Formula	Space group	System	measured	Functional	Volume [Å³/atom]
monoclinic ZrNbSi2	P21/m	-	-	PET-OMat-S (machine-learned potential)	16.6
tetragonal Mn6OsPtN2	P4/mmm	-	-	PET-OMat-S (machine-learned potential)	11.5
rhombohedral Cu2Bi2SbNCl2	R3m	external pressure of 1.5 GPa	-	DFT-LDA	19.3
monoclinic Al4AsN3	Cm	-	-	DFT (PBEsol)	13.0
monoclinic ZrSi2N4	Pm	-	-	MACE-MPA-0 (machine-learned potential)	12.4
monoclinic ordered Sn0.25Ge0.125Si0.625	Pm	-	-	SevenNet-l3i5 (machine-learned potential)	24.2
trigonal ZrSnTe4	P-3m1	(0001) biaxial strain, ε = -0.5%	-	r2SCAN+D3(BJ)	31.7
trigonal SrMg2F6	P-3m1	-	-	revPBE+D3(BJ)	12.4
CdZn5S5Se	P3m1	+1.6% biaxial strain in the (10-10) plane	-	Stillinger-Weber (force field)	21.5
Pb2CaI6	P3m1	+1.5% biaxial strain in the (0001) plane	-	PET-OMat-S+D3(BJ) (machine-learned potential)	41.7
monoclinic InGa2Al2Sb5	Cm	(010) biaxial strain, ε = +2.4%	-	DFT (PBE)	32.4
γ-CuTi-type TiAg	-	ε_[100] = +0.75%, uniaxial	unstrained TiAg (P4/mmm): volume 17.17 Å³/atom (diffraction)	DFT (PBEsol)	16.6
monoclinic Fe3CoPt4	C2/m	ε_[001] = +1%, uniaxial	-	DFT (PBE)	14.0
trigonal AuSn2Sb2	P-3m1	external pressure of 2 GPa	-	DFT (PBE)	25.0
zincblende aluminum antimonide	-	-	volume 28.86 Å³/atom (diffraction)	DFT (PBE)	30.1
1T-HfSe2	P-3m1	-	-	MACE-MPA-0+D3(BJ) (machine-learned potential)	23.9
rhombohedral ordered Ge2.5Si0.5N4	R-3m	-	-	MACE-MPA-0 (machine-learned potential)	9.9
monoclinic selenium	C2/m	-	Se (P21/c): volume 29.25 Å³/atom (150 K, diffraction)	PBE+D3	22.6
tetragonal ordered GaP0.75As0.25	P-4m2	(001) biaxial strain, ε = -1.6%	-	SevenNet-l3i5 (machine-learned potential)	21.1
hexagonal CoAg3	P-6m2	(0001) biaxial strain, ε = -2%	-	EAM (force field)	15.3
Ga2BC2	I4/mmm	-	-	PET-MAD-S 1.6 (machine-learned potential)	10.8
AgSn	P-6m2	-	-	DFT (PBEsol)	21.4
Sc5In2N7	R-3m	-	-	PET-OMat-S (machine-learned potential)	12.0
monoclinic BaCaAl7Ga	P2	-	-	SevenNet-l3i5 (machine-learned potential)	22.5
orthorhombic tantalum pentoxide	Cmmm	(100) biaxial strain, ε = -1%	unstrained Ta2O5 (Pmmm): volume 12.73 Å³/atom (diffraction)	DFT (PBEsol)	13.7
monoclinic TaNb3W4Mo4	Cm	ε_[100] = -3%, uniaxial	-	DFT (PBE)	16.4
Ru2PtNi	P4/mmm	-	-	RPBE	13.9
rock-salt SrTe	Fm-3m	-	-	r2SCAN meta-GGA	37.8
hexagonal ordered Ta0.2Nb0.8N	P-6m2	(11-20) biaxial strain, ε = +2.4%	-	MACE-MPA-0 (machine-learned potential)	11.2
LiTaO3	P4/mbm	-	LiTaO3 (R3c): volume 10.56 Å³/atom (diffraction)	PET-MAD-S 1.6 (machine-learned potential)	11.3
hexagonal AlB5N6	P-62m	(0001) biaxial strain, ε = +3%	-	PET-OMAD-S+D3(BJ) (machine-learned potential)	9.7
tetragonal GeWO5	I4mm	-	-	PW91	16.8